With DFT (LDA), we obtain for CsSrBr3 (Cm) a calculated smallest direct gap of 4.337 eV.
Calculations on trigonal ordered Mg0.25Cd0.5Zn0.25O (P3m1) with DFT (PBEsol) (remark: doubtful: the gap is so narrow that the bands may be crossed or inverted) yield a calculated smallest direct gap of 0.092 eV.
With HSE06@PBE, we obtain for Zn6SeS2Te3 (P31m) (-1.6% biaxial strain in the (0001) plane) a calculated smallest direct gap of 1.166 eV.
Calculations on monoclinic La2SrP2Cl2 (Cc) (-0.5% biaxial strain in the (001) plane) with DFT (PBEsol) yield a calculated smallest direct gap of 1.058 eV.
With GW (G0W0 from PBEsol), we obtain for alpha-quartz SiO2 (P3121) a calculated smallest direct gap of 8.944 eV. In experiments on SiO2 (P42/mnm), the optical gap is 8.75 eV (single crystal, 290 K, optical absorption threshold).
Calculations on orthorhombic HgSO4 (Pmn2_1) with PBEsol+D3(BJ) yield a calculated smallest direct gap of 2.004 eV.
With HSE06@PBE, we obtain for monoclinic ordered Sn0.25Ge0.75Te0.25Se0.75 (Pm) (+1.6% biaxial strain in the (001) plane) a calculated smallest direct gap of 1.187 eV.
With HSE06@PBE, we obtain for orthorhombic ordered K0.5Li0.5TaO3 (Cmmm) a calculated smallest direct gap of 4.065 eV.
Calculations on orthorhombic LiSbO2 (Pmma) (+3% biaxial strain in the (001) plane) with DFT (PBE) yield a calculated smallest direct gap of 1.892 eV.
With DFT (r2SCAN), we obtain for monoclinic ordered Hf0.5Zr0.5SSe (Cm) (+0.75% uniaxial strain along [001]) a calculated smallest direct gap of 0.769 eV.
With HSE06@PBE, we obtain for trigonal ZrSiC2 (P3m1) (at 6 GPa) (remark: doubtful: the step to a band edge, which was taken from another method's bands, may not hold here) a calculated smallest direct gap of 0.825 eV.
Calculations on AsSbSTe2 (R3m) with PBE+D3(BJ) yield a calculated smallest direct gap of 0.322 eV.
Calculations on monoclinic PbSnCa4O8 (P2/m) (-2% biaxial strain in the (100) plane) with DFT (PBE) yield a calculated smallest direct gap of 2.096 eV.
With hybrid DFT (HSE06), we obtain for 1T-HfS2 (P-3m1) (+1.5% biaxial strain in the (0001) plane) a calculated smallest direct gap of 2.647 eV.
Calculations on trigonal In3BN4 (P3m1) with r2SCAN+rVV10 yield a calculated smallest direct gap of 0.390 eV.
Calculations on tetragonal ordered Mg0.25Cd0.5Zn0.25Se (I-4) (+2.4% biaxial strain in the (001) plane) with DFT (PBEsol) yield a calculated smallest direct gap of 0.845 eV.